Computed values

Compound & Symmetry & Case & Functional & Remark & Theoretical lowest direct bandgap [eV] & measured \\
\hline
NaNbO2S & P4/mmm & at 10 GPa & B3LYP+D3(BJ) & - & 2.151 & - \\
MoO3 & - & sheet, -2% biaxial strain in its plane & HSE06@PBE & - & 4.065 & - \\
Al5P4As & I-4 & +2.4% uniaxial strain along [001] & HSE06@PBE & - & 2.535 & - \\
Ca2MgWO6 (calcium magnesium tungstate) & Fm-3m & - & PBE & - & 2.802 & - \\
Ge2SeS & Pmc21 & - & GW (G₀W₀@PBEsol) & - & 1.413 & Ge2SeS (alloy, Pnma): smallest direct gap 1.38 eV (polarised absorption and photoreflectance) \\
Na2HCl & R-3m & +3% biaxial strain in the (0001) plane & GW (G₀W₀@PBE) & - & 6.438 & - \\
Mg2Hg2OF6 & Pmmn & - & HSE06@PBE & - & 3.625 & - \\
Cd3SeTe2 & I-4m2 & +1.6% biaxial strain in the (001) plane & PBE0@PBE & doubtful: the k-mesh, or the interpolation on it, may be too coarse & 1.891 & - \\
NaLaZr2O6 & Amm2 & - & PBE0@PBE & - & 6.410 & - \\
Sn3S2Se & C2/m & +1% uniaxial strain along [001] & HSE06@PBE & - & 0.572 & - \\
Mg3CdZn4O8 & Pm & +3% biaxial strain in the (001) plane & PBE0@PBE & - & 3.560 & - \\
rock-salt BaS & Fm-3m & - & HSE06@PBE & - & 3.254 & smallest direct gap 3.94 eV (NaCl type, single crystal, 2 K, direct gap at X point) \\